Calculated properties

Within r2SCAN, the (001) face of orthorhombic SrH₂ (18.0 Å thick) is found to have a slab thickness d between the centres of the outermost atoms of 16.79 angstrom and a minimum distance between any two atoms of 2.390 angstrom. monoclinic Mo₃S₄SeTe (Cm) was studied in PBEsol, where its orientationally averaged effective hole mass (harmonic average) equals 0.924 m₀. Within revPBE, the (110) surface of zinc-blende GaP (F-43m) (5.8 Å film) is found to have an ionisation energy of 5.23 eV. As measured, it has an ionisation energy of 5.98 eV (single crystal, (110) face, 1x1 surface). The (100) face of monoclinic RuNiSi₄ (C2/m) (6.2 Å thick) was studied in PBEsol, where its work function φ equals 5.08 eV. The (001) surface of AgCuSn (I4/mmm) (6.3 Å film) was studied in PET-MAD-S 1.6 (machine-learned potential), where its E_surf equals 0.49 J/m2. hexagonal Pd₆Ge₂Si (P6̄2m) was studied in MACE-MPA-0 (machine-learned potential), where its Voigt–Reuss–Hill shear modulus equals 50.41 GPa, its Young's modulus (Voigt–Reuss–Hill average) equals 136.9 GPa, its second-order elastic constant C11 equals 231.6 GPa, its second-order elastic constant C12 equals 130.2 GPa, its second-order elastic constant C13 equals 140.1 GPa and its second-order elastic constant C33 equals 172.6 GPa. Within SevenNet-0 (machine-learned potential), the (010) face of orthorhombic Sr₃Fe₂O₅ (Immm) (3.8 Å thick) is found to have an E_surf of 0.85 J/m2. Al incorporated on the Si sublattice in ε-CoSi (doped with 25% aluminum) was studied in PBEsol, where its total spin magnetic moment of the cell equals 0.961 μB and its largest on-site spin moment equals 0.249 μB. Within PBE, a neutral missing Na atom in monoclinic K₂NaGaP₂ (C2/c) (24-atom supercell) is found to have a largest on-site spin moment of 0.097 μB. The (112̄0) face of trigonal YScInN₃ (P3m1) (10.0 Å thick) was studied in PBEsol, where its computed E_gap equals 0.99 eV. Si incorporated on the N sublattice in a sheet of BN (1 of 16 replaced) was studied in r2SCAN (remark: doubtful), where its ionisation energy equals 5.47 eV. Within PBE, Mg2CdZnO4 (P3m1) is found to have a computed E_gap of 0.99 eV. Within PBEsol, A15 Nb₃Sn is found to have an average DOS within approximately ±0.4 eV of the Fermi level of 1.181 states/eV per atom. The (010) face of orthorhombic VTaNbC₃ (Imm2) (8.7 Å thick) was studied in PBEsol, where its avg. NN distance rNN equals 2.076 angstrom, its slab thickness d between the centres of the outermost atoms equals 6.649 angstrom and its minimum distance between any two atoms equals 1.964 angstrom. Sb incorporated on the Si sublattice (site 1 of 2) in trigonal ordered Sn₀.₅Si₀.₅C (P3m1) (1 of 8 replaced) was studied in PBE+D3(BJ) (remark: doubtful: it includes the strain energy of another functional's geometry), where its substitutional energy equals 2.84 eV. Within PBEsol, Nb substituting for Ti in cubic SrTiO3 (Pm-3m) (1 in 7) is found to have a substitutional energy of 1.14 eV. The (112̄0) face of rhombohedral ZnGeAs₂ (R3m) (6.0 Å thick) was studied in PBEsol, where its avg. NN distance rNN equals 2.404 angstrom, its slab thickness d between the centres of the outermost atoms equals 4.653 angstrom and its minimum distance between any two atoms equals 2.365 angstrom. S incorporated on the Te sublattice (site 2 of 3) in trigonal WMoSeTe₃ (P3̄m1) (1 of 18 replaced) was studied in rev-vdW-DF2, where its substitutional energy equals -1.30 eV. A neutral Zn vacancy (site 3 of 3) in CdZnO2 (Cm) (36-atom cell, from the pure elements) was studied in SevenNet-0 (machine-learned potential), where its formation energy E_f equals 4.71 eV. The (110) face of B2 ScAl (11.8 Å thick) was studied in PBEsol, where its E_surf equals 1.47 J/m2. A neutral As-on-Ga antisite in CuPt-ordered InGaAs2 (R3m) (28-atom cell, from the pure elements) was studied in LDA (remark: doubtful: it includes the strain energy of another functional's geometry), where its formation energy E_f equals 1.66 eV. Within PBEsol, the (112̄0) face of rhombohedral NaBiS₂ (R3̄m) (8.1 Å thick) is found to have an E_surf of 0.45 J/m2. Mo substituting for Mn (site 1 of 2) in Mn4Al11 (P-1) (1 in 8) was studied in PBE (remark: doubtful: the moment doesn't fit the electron count, so bands are partly filled on this k-mesh), where its total spin magnetic moment of the cell equals 3.112 μB and its largest on-site spin moment equals 1.576 μB. An isolated sheet of tetragonal FeSe (P4/nmm) (2 layers thick) was studied in LDA (remark: doubtful), where its work function φ equals 4.58 eV. In the lab, FeSe (P4/nmm) shows a work function of 5.05 eV (on the (001) face, by laser photoemission, on a cleaved crystal).